DFT results

With HSE06, we obtain for Sb substituting for As (6-fold site) in BaAs2O6 (space group C2/c) (1 in 8) a theoretical widest gap in the density of states around EF of 5.029 eV and a theoretical energy gap between occupied and unoccupied states of 5.029 eV. With HSEsol, we obtain for Pb substituting for In in a sheet of InSbSe3 (14.3% Pb) a theoretical widest gap in the density of states around EF of 0.780 eV, a theoretical energy gap between occupied and unoccupied states of 0.285 eV, a total spin magnetic moment of the cell of 1 Bohr magnetons and a largest on-site spin moment of 0.106 Bohr magnetons. Calculations on Fe substituting for Sc (site 3 of 3) in B-type Sc2O3 (space group C2/m) (1 in 12) with HSE06 yield a theoretical widest gap in the density of states around EF of 3.795 eV, a theoretical energy gap between occupied and unoccupied states of 3.795 eV, a total spin magnetic moment of the cell of 5 Bohr magnetons and a largest on-site spin moment of 4.102 Bohr magnetons. In experiments on undoped Sc2O3 (Ia-3), the band gap is 5.7 eV. With HSE06, we obtain for the V_Mg^0 defect (site 1 of 4) in Mg7NiO8 (space group P4/mmm) (32-site supercell) (remark: doubtful: a hybrid seldom loses a moment, so this one has probably kept a false state from its start) a theoretical widest gap in the density of states around EF of 3.414 eV, a theoretical energy gap between occupied and unoccupied states of 0.000 eV, a total spin magnetic moment of the cell of 0.000 Bohr magnetons and a largest on-site spin moment of 0.005 Bohr magnetons. Calculations on B substituting for Cu in stannite-type Cu₂ZnGeS₄ (1 in 8) with HSE06 (remark: doubtful) yield a theoretical widest gap in the density of states around EF of 1.040 eV. In the lab, undoped Cu2ZnGeS4 (stannite, I-42m) shows a band gap of 2.25 eV (300 K, direct). Calculations on the P_Se defect (site 3 of 3) in magnesium selenide (space group R3m) (on 1 of 12 sublattice sites) with HISS yield a theoretical widest gap in the density of states around EF of 2.720 eV, a theoretical energy gap between occupied and unoccupied states of 0.000 eV, a total spin magnetic moment of the cell of 1 Bohr magnetons and a largest on-site spin moment of 0.522 Bohr magnetons. In experiments on undoped MgSe (zincblende, F-43m), the band gap is 4.0 eV. Calculations on the Co_Si defect in scheelite-type zirconium silicate (on 1 of 4 sublattice sites) with GW (G0W0@r2SCAN) (remark: doubtful) yield a theoretical widest gap in the density of states around EF of 2.042 eV. Measurements on undoped ZrSiO4 (amorphous) find a band gap of 6.0 eV. With WC, we obtain for zinc-blende CdTe (space group F-43m) a theoretical widest gap in the density of states around EF of 0.624 eV and a theoretical energy gap between occupied and unoccupied states of 0.624 eV. As measured, it has a band gap of 1.5 eV (bulk). With MVS, we obtain for the Ti_Sb defect in Sb2SnTe4 (space group R-3m) (on 1 of 8 sublattice sites) (remark: doubtful: the run may have ended in a false, metastable or unconverged electronic or spin state) a theoretical widest gap in the density of states around EF of 0.246 eV and a theoretical energy gap between occupied and unoccupied states of 0.000 eV. Calculations on the Ti_Nb defect (6-fold site) in AlLuNb2O8 (space group P1) (on 1 of 6 sublattice sites) with HSE06 yield a theoretical widest gap in the density of states around EF of 2.983 eV, a theoretical energy gap between occupied and unoccupied states of 2.983 eV, a total spin magnetic moment of the cell of 1 Bohr magnetons and a largest on-site spin moment of 0.821 Bohr magnetons. With HSE06, we obtain for potassium incorporated on the rubidium sublattice in tetragonal RbNaTa2O6 (space group P4/mmm) (site fraction 1/4) a theoretical widest gap in the density of states around EF of 3.535 eV and a theoretical energy gap between occupied and unoccupied states of 3.535 eV. Calculations on the V_Rb^0 defect in CsCl-type rubidium hydride (32-site supercell) with HSE06 yield a theoretical widest gap in the density of states around EF of 3.277 eV and a theoretical energy gap between occupied and unoccupied states of 0.000 eV. As measured, undoped RbH (Fm-3m) has an optical gap of 4.91 eV (at an unstated temperature, by optical transmission).